Crystal	Symmetry	System	Method	Remark	Result	lab value
MgRh4Se8	F-43m	(001) surface, 5.2 Å film	PBEsol	-	density of states within about 0.2 eV of the Fermi energy 0.710 states/eV per atom	-
intermetallic Au8CuIn2(001) surface	Immm	17.7 Å thick layer	HISS	-	E_vac − EF 4.52 eV	-
magnesium vanadium oxide MgVO3	Cmcm	(110) facet, 18.6 Å thick layer	N12-SX	-	computed VBM–CBM gap 3.28 eV	-
vanadium sulfide VS	P-6m2	-	PBEsol	-	a-axis lattice constant 3.107 Å; unit-cell edge length c 3.044 Å; volumetric mass density 5.414 g/cc; mean nearest-neighbour distance 2.353 Å; closest atom–atom distance 2.353 Å	VS (hexagonal, P63/mmc): density = 4.89 g/cm³ (theoretical density)
Ni8B3C	P422	-	PBEsol	-	polycrystalline shear wave velocity 3.334 km/s; Debye temperature from elastic constants 548.0 K	-
bismuth indium selenide Bi3InSe6	P2_1/m	(010) facet, 6.2 Å thick layer	N12	-	computed VBM–CBM gap 1.16 eV	Bi1.5In0.5Se3 (alloy, R-3m): band gap = 0.6 eV (film, optical)
intermetallic YAuBi2	-	(101)-oriented slab, ~8 Å thick ({112} of the parent tetragonal lattice), outermost Bi replaced by Sn	HSE06	-	density of states within about 0.2 eV of the Fermi energy 0.558 states/eV per atom	-
ordered TaNiGe0.5Si0.5	Pmc2_1	As replacing Si, on 1 of 4 sublattice sites	r2SCAN	-	substitutional energy 0.64 eV	-
lanthanum zinc oxide La4Zn2O	I4/mmm	(001) facet, 7.3 Å thick layer	r2SCAN	-	specific surface energy 0.72 J m⁻²	-
Pd3IrGe2Si2	Pm	-	HSE06	-	density of states within about 0.4 eV of the Fermi energy 0.196 states/eV per atom	-
Hf6Zn4InPb	I4/mmm	-	r2SCAN	-	incompressibility 109 GPa	-
ScHfN2	P4/mmm	Ti substituting for Hf, 1 in 8	r2SCAN	doubtful	substitutional energy 0.28 eV	-
ordered InP0.8Sb0.2	Cm	-	r2SCAN	-	computed maximum gap around the Fermi energy 0.426 eV; computed E_gap (HOMO-LUMO) 0.426 eV	-
PbCd2Sn2SeTe4	Cmmm	-	mBEEF	doubtful: it includes the strain energy of another functional's geometry	mixing energy relative to Sn2Pb3SeTe4 and Sn2Cd3SeTe4 in the I4/mmm structure 4.547 meV/atom	-
LaRhSn3	I4mm	-	HSE06	-	density of states within about 0.4 eV of the Fermi energy 0.296 states/eV per atom	-
intermetallic Ag5Al(010) surface	Cmmm	18.1 Å thick layer	PBEsol	-	specific surface energy 1.12 J m⁻²	-